Simulation summary

compound; space group; observed; theory; remark; result
monoclinic VNb₂Se₈S; No. 11; -; r2SCAN+rVV10; -; "maximum on-site magnetic moment 1.15 μB; saturation magnetic polarisation Js 0.00 T; spin polarization ratio at the Fermi energy (absolute value) 0.00 %; energy gain of the FM state over the most stable alternative spin configuration -16.1 meV per magnetic atom"
monoclinic PdNbS₃; No. 10; -; r2SCAN+rVV10; the magnetic order is undecided; "maximum on-site magnetic moment 0.08 μB; saturation magnetic polarisation Js 0.01 T; spin polarization ratio at the Fermi energy (absolute value) 21 %"
CoPd5Si2; Pmn21; -; r2SCAN; -; "maximum on-site magnetic moment 1.80 μB; saturation magnetic polarisation Js 0.00 T; spin polarization ratio at the Fermi energy (absolute value) 0.00 %; energy gain of the FM state over the most stable alternative spin configuration -20 meV per magnetic atom"
cubic MnTi₃; No. 223; -; r2SCAN; -; "maximum on-site magnetic moment 3.46 μB; saturation magnetic polarisation Js 0.12 T; spin polarization ratio at the Fermi energy (absolute value) 24 %; energy gain of the FM state over the most stable alternative spin configuration 118.8 meV per magnetic atom"
orthorhombic AgNiCa₂; No. 62; -; r2SCAN; the magnetic order is undecided; "maximum on-site magnetic moment 0.20 μB; saturation magnetic polarisation Js 0.03 T; spin polarization ratio at the Fermi energy (absolute value) 15 %; energy gain of the FM state over the most stable alternative spin configuration 1 meV per magnetic atom"
hohmannite (Fe₂O(SO₄)₂·8H₂O); -; -; r2SCAN+U+rVV10; -; "maximum on-site magnetic moment 3.96 μB; saturation magnetic polarisation Js 0.00 T; energy gain of the FM state over the most stable alternative spin configuration -123 meV per magnetic atom"
Au2SbO3; C2/m; -; r2SCAN+rVV10; the magnetic order is undecided; "maximum on-site magnetic moment 0.32 μB; saturation magnetic polarisation Js 0.02 T; spin polarization ratio at the Fermi energy (absolute value) 52 %; energy gain of the FM state over the most stable alternative spin configuration 1 meV per magnetic atom"
cubic Ir₉Rh₃Fe₄; No. 221; -; r2SCAN; -; "maximum on-site magnetic moment 3.25 μB; saturation magnetic polarisation Js 0.00 T; spin polarization ratio at the Fermi energy (absolute value) 0.00 %; energy gain of the FM state over the most stable alternative spin configuration -40 meV per magnetic atom"
orthorhombic GaSc₂B₂; No. 47; -; r2SCAN; the magnetic order is undecided; "maximum on-site magnetic moment 0.17 μB; spin polarization ratio at the Fermi energy (absolute value) 0.00 %; energy gain of the FM state over the most stable alternative spin configuration -2 meV per magnetic atom"
TlFeO(CO3); Pbca; -; r2SCAN+U; -; "maximum on-site magnetic moment 3.88 μB; saturation magnetic polarisation Js 0.00 T; energy gain of the FM state over the most stable alternative spin configuration -155 meV per magnetic atom"
tetragonal PtCo₂Sc; No. 139; -; r2SCAN; -; "maximum on-site magnetic moment 1.82 μB; saturation magnetic polarisation Js 0.69 T; spin polarization ratio at the Fermi energy (absolute value) 53 %; energy gain of the FM state over the most stable alternative spin configuration 32 meV per magnetic atom"
kaliochalcite (Cu₂KH₃S₂O₁₀); -; -; r2SCAN; -; "maximum on-site magnetic moment 0.71 μB; saturation magnetic polarisation Js 0.00 T; energy gain of the FM state over the most stable alternative spin configuration -2 meV per magnetic atom"
orthorhombic Fe₃SiC; No. 63; -; PBEsol; -; "maximum on-site magnetic moment 1.56 μB; saturation magnetic polarisation Js 0.00 T; spin polarization ratio at the Fermi energy (absolute value) 0.00 %; energy gain of the FM state over the most stable alternative spin configuration -17 meV per magnetic atom"
monoclinic Mn₂O₃; No. 15; Mn2O3 (Pbca): ordered moment = 3.3 μB (for Mn, 2 K, neutron powder diffraction); r2SCAN+U; -; "maximum on-site magnetic moment 3.35 μB; saturation magnetic polarisation Js 0.00 T; energy gain of the FM state over the most stable alternative spin configuration -30 meV per magnetic atom"
FeInReO6; P-421m; -; r2SCAN; -; "maximum on-site magnetic moment 3.78 μB; saturation magnetic polarisation Js 0.00 T; energy gain of the FM state over the most stable alternative spin configuration -6 meV per magnetic atom"
RuSbTe4; P63/mmc; -; r2SCAN+rVV10; the magnetic order is undecided; "maximum on-site magnetic moment 0.30 μB; saturation magnetic polarisation Js 0.03 T; spin polarization ratio at the Fermi energy (absolute value) 19 %; energy gain of the FM state over the most stable alternative spin configuration 3 meV per magnetic atom"